{"compound": "monoclinic Li3PaPu2Se6", "space_group": "C2/m, no. 12", "method": "r²SCAN", "calculated band gap [eV]": 0.00}
{"compound": "cubic ScTaRuIr", "space_group": "F-43m, no. 216", "method": "r²SCAN", "calculated band gap [eV]": 0.00}
{"compound": "monoclinic ordered Ga0.25Al0.75N", "space_group": "Pm, no. 6", "expt.": "Ga0.25Al0.75N (alloy, P63mc): band gap = 5.2 eV (film, doped, 295 K, photoluminescence)", "method": "GW (G₀W₀@r2SCAN)", "calculated band gap [eV]": 5.53}
{"compound": "Cs3TbEr2S6", "space_group": "C2/m", "method": "HSE", "remark": "4f levels left out", "calculated band gap [eV]": 2.99}
{"compound": "NaIn2NpBr6", "space_group": "R3", "method": "r2SCAN+rVV10", "calculated band gap [eV]": 1.88}
{"compound": "tetragonal Na2AsH", "space_group": "I4mm, no. 107", "method": "r²SCAN", "calculated band gap [eV]": 1.49}
{"compound": "rhombohedral CsBiCo2Cl8", "space_group": "R-3, no. 148", "method": "r2SCAN+U+rVV10", "calculated band gap [eV]": 3.13}
{"compound": "tetragonal Tl2PdCl4", "space_group": "P4/mmm, no. 123", "method": "HSE", "calculated band gap [eV]": 1.86}